First-principles data

Compound; Symmetry; System; Theory; Result; observed
orthorhombic RbCuZrTe3 (rubidium copper zirconium telluride); Cmcm; -; DFT (r2SCAN); formation energy -0.96 eV per atom; -
monoclinic LiBO2; P21; -; hybrid DFT (HSE06); calculated least direct gap 7.23 eV; LiBO2 (P21/c): optical gap 7.56 eV (vacuum-UV transmission cutoff)
tetragonal Mn-Co-Pt compound MnCoPt2; P4/mmm; -; DFT (r2SCAN); "largest atomic moment 3.94 μB; magnetisation 0.00 T; size of the spin polarisation at Fermi level 0.0 %; lead of parallel spins over the best other order -44 meV per magnetic atom"; -
Sc4Pt7Ga6; Im-3m; pair: Ga Pt; PET-MAD, in a cluster expansion on structures that the potential relaxed and DFT didn't; "share of antisites at 1000 K by a learned potential's cluster expansion 0.0 %; ordering energy by a learned potential's cluster expansion 211 meV per atom"; -
CoPdHg8; Pm-3m; -; DFT (r2SCAN); net magnetic moment 0.00 μB per atom; -
NaFePdF6; P312; transition: Néel; r2SCAN+U fit to orders; "Curie-Weiss temperature by the fit to orders 11 K; magnon bandwidth by the fit to orders 8 meV; magnon speed by the fit to orders 0.3 km/s"; -
Cu2TiGa; Fm-3m; -; DFT (r2SCAN); formation energy -0.27 eV per atom; -
tetragonal Na2CdGeO4; I-4; -; DFT (r2SCAN); volume 14.5 Å³ per atom; -
NaNi(SO4)F; C2/c; -; DFT (r2SCAN); net magnetic moment 0.00 μB per atom; -
rhombohedral PBr3Cl14; R3; -; r2SCAN+D3; net magnetic moment 0.00 μB per atom; -
Hf2ZnGa5; P4/mmm; -; DFT (PBE); bulk modulus 98 GPa; -
K2CuPdF6; I4/mmm; -; DFT (r2SCAN); calculated least direct gap 1.02 eV; -